Simulation summary

[LDA] C12H12S4 (P21/c): mean atomic volume = 9.1 Å^3/atom [expt.: volume 10.66 Å³/atom (296 K, diffraction)]
[r2SCAN+D3(BJ)] triclinic C7H6FN3O4S2 (P1): mean atomic volume = 10.9 Å^3/atom
[LDA] CF3I (Cmce), at 1.5 GPa: mean atomic volume = 16.5 Å^3/atom
[r2SCAN+rVV10] monoclinic CdGeO2 (Cm) (remark: doubtful: the cells may differ in a second way, such as a distortion that only some of them made, so their differences needn't come from the stated change): mean atomic volume = 13.6 Å^3/atom